DFT results

(001) CoCu2 surface (space group I4/mmm, no. 139), film 22.0 angstroms in thickness
functional: DFT-PBEsol
near-Fermi-level density of states (DOS, window half-width ≈ 0.2 eV): 0.853 states/eV per atom
spin polarisation of the electronic states near the Fermi level: -61.53 %
largest atomic spin magnetic moment: 1.603 μ_B

ordered Ba0.5Sr0.5Hf3O6 (space group R3m, no. 160)
functional: MACE-MPA-0 (machine-learned potential)
formation energy per atom: -2.98 eV per atom

cotunnite (plumbous chloride) (space group Pnma, no. 62), (010) slab, film 6.7 angstroms in thickness
functional: HSE06@PBE
theoretical minimum direct band gap: 3.618 eV
expt.: bulk PbCl2 (orthorhombic, Pnma): band gap = 4.88 eV (298 K)

(11-20) ordered InGa0.5Al0.5O3 surface (space group R-3, no. 148), film 7.9 angstroms in thickness
functional: HSE06@PBE
theoretical minimum direct band gap: 2.941 eV

(0001) tellurium-I surface, film 13.9 angstroms in thickness
functional: DFT-PBE
surface energy per unit area: 0.47 J/m^2

(001) KSbS2 surface (space group C2/c, no. 15), film 8.8 angstroms in thickness
functional: PBE0@PBE
theoretical electronic band gap: 2.82 eV
expt.: bulk KSbS2 (C2/c): band gap = 1.67 eV (polycrystal, 300 K, database entry flagged as not calculated)

ordered GaSe0.75S0.25 (space group R3m, no. 160), neutral Ga_{Se} (site 2 of 3), 32-atom supercell, elemental reference states
functional: PBE+D3(BJ)
formation enthalpy: 2.99 eV

MgZn5O6 (space group Cm, no. 8)
functional: HSE06@PBE
theoretical widest band gap in the vicinity of the Fermi level: 2.942 eV
theoretical energy of the lowest unoccupied state relative to the highest occupied state: 2.942 eV

tetragonal barium iron arsenide (space group I4/mmm, no. 139)
functional: DFT-r2SCAN
near-Fermi-level density of states (DOS, window half-width ≈ 0.4 eV): 0.660 states/eV per atom

(11-20) InGaAlAs3 surface (space group P3m1, no. 156), film 8.3 angstroms in thickness
functional: DFT-HSE06
theoretical minimum direct band gap: 1.850 eV

KNaTaNbO6 (space group F-43m)
functional: revTPSS
remark: doubtful: the cell and its end members may not have kept one structure
ΔE_mix vs. Fm-3m K2TaNbO6 and Fm-3m Na2TaNbO6: 1.993 meV per atom

4H-ZnS (space group P63mc), neutral Zn vacancy (site 1 of 2), 32-atom cell
functional: DFT-PBE
remark: doubtful: the moment doesn't fit the electron count, so bands are partly filled on this k-mesh
net spin magnetic moment per cell: 0.732 μ_B
largest atomic spin magnetic moment: 0.088 μ_B